Simulation summary

Task: estimate the HSE06@PBE result for the (10-10) GaN surface (8.3-Å-thick slab).
Answer: calculated minimum direct band gap 2.863 eV
As measured, bulk GaN (hexagonal, P63mc) has a band gap of 3.4 eV.

Q: What does DFT (PBEsol) give for CuAl2 (Cmmm)?
A: The average DOS within approximately ±0.4 eV of the Fermi level is 0.350 states/eV per atom.

Task: estimate the DFT (PBEsol) result for zinc-blende CdS (F-43m).
Answer: unit cell dimension a 5.817 Å, volumetric mass density 4.875 g cm⁻³, average nearest-neighbor distance 2.519 Å and average bond length from Cd to its 4 closest atoms 2.519 Å
In the lab, CdS (F-43m) shows a = 5.818 Å and a density of 4.82 g/cm³ (cubic).

Task: estimate the DFT (PBE) result for a neutral V_Ga center (site 3 of 3) in ordered Ga0.5Al0.5N (P3m1) (48-atom supercell, referenced to the pure elements).
Answer: ΔEf 6.87 eV

Task: estimate the r2SCAN meta-GGA result for ordered Sn0.5Si0.5O2 (P-42_1m).
Answer: cell volume per atom 9.8 Å³/atom

Task: estimate the DFT (PBE) result for the (100) TaNbO5 surface (Pmn2_1) (5.8-Å-thick slab).
Answer: average nearest-neighbor distance 1.877 Å, film thickness t from the outermost nuclear positions 5.164 Å and shortest nearest-neighbor distance 1.801 Å

Task: estimate the DFT (PBE) result for a slab model of the (110) surface of BP (approximately 10 Å thick, with Sb on the outermost P sites).
Answer: average DOS within approximately ±0.2 eV of the Fermi level 0.170 states/eV per atom

Task: estimate the DFT (PBEsol) result for Ge3Si2C (Cm).
Answer: shortest nearest-neighbor distance 1.900 Å

Task: estimate the r2SCAN+rVV10 result for a neutral S vacancy (site 3 of 4) in WMoS4 (P-3m1) (36-atom cell, from the pure elements) (remark: doubtful: it includes the strain energy of another functional's geometry).
Answer: ΔEf 3.44 eV

Task: estimate the DFT (PBEsol) result for a Se_Sb center in cubic antiperovskite Ca3NSb (1/7 substitution).
Answer: unit cell dimension a 4.797 Å, doped-site bond distance d_avg, averaged over the 12 nearest neighbours 3.411 Å and volume change per atom -0.822 %

Q: What does DFT (PBE) give for a neutral Se_S center (next to 1 Hf and 2 Sn) in HfSnS2Se2 (Pm) (24-atom supercell, referenced to the pure elements) (remark: doubtful: it includes the strain energy of another functional's geometry)?
A: The ΔEf is 0.21 eV.

Q: What does PBE+D3(BJ) give for a 2D sheet of 10H-PbI2 (layer count 2)?
A: The valence band maximum below the vacuum level is 6.26 eV.

Q: What does DFT (PBEsol) give for a Sn_Ti center in tistarite (Ti2O3) (25% Sn doping)?
A: The unit cell dimension a is 5.306 Å, the lattice parameter c is 13.79 Å, the doped-site bond distance d_avg, averaged over the 6 nearest neighbours is 2.451 Å and the volume change per atom is 9.874 %.

Q: What does r2SCAN meta-GGA give for a P_Ge center in ordered Ge0.125Sn0.875 (P-43m) (1/4 substitution)?
A: The average DOS within approximately ±0.4 eV of the Fermi level is 0.113 states/eV per atom.

Task: estimate the r2SCAN meta-GGA result for Mg4ZnO5 (C2/m).
Answer: calculated band gap Eg 4.36 eV

Task: estimate the DFT (PBEsol) result for Mo substituting for Mn in BaMn2Sb2 (I4/mmm) (25% Mo) (remark: not the ground state).
Answer: unit cell dimension a 4.270 Å, lattice parameter c 13.72 Å, doped-site bond distance d_avg, averaged over the 4 nearest neighbours 2.652 Å and volume change per atom 1.271 %